Simulation summary

Within GGA-PBE, Y2AgGa (space group P4/mmm) is found to have a volume of 24 Å³/atom.
Within GW (G0W0@PBE), PbBr2 (space group P63mc) is found to have a calculated smallest direct gap of 3.548 eV. When PbBr2 (Pnma) is measured, the optical gap is 3.93 eV (8 K, two-photon excitation spectroscopy).